First-principles data

According to DD-PBE0, Ga3P2Sb (space group I-4m2, tetragonal) (at a pressure of 6 GPa) has a calculated smallest direct gap of 1.023 eV. In experiments on Ga3P2Sb (alloy, F-43m), the band gap is 1.65 eV (film).

At the LDA level, LaS2 (space group C2/m) shows a lowest optical phonon at the zone centre (negative if imaginary) of 71.28 cm⁻¹.

At the LDA level, ordered ZrTe0.75Se1.25 (space group Cm, monoclinic) shows a density of states within about 0.4 eV of the Fermi level of 0.233 states/eV per atom.

At the r²SCAN+SOC level, B2 CoFe (space group Pm-3m, cubic) (under biaxial strain of -3% in the (111) plane) shows a magnetic moment of 2.38 μB/atom. In experiments on CoFe (Pm-3m), the net moment is 2.42 μB/atom (at room temperature, by vibrating sample magnetometry, on an annealed powder).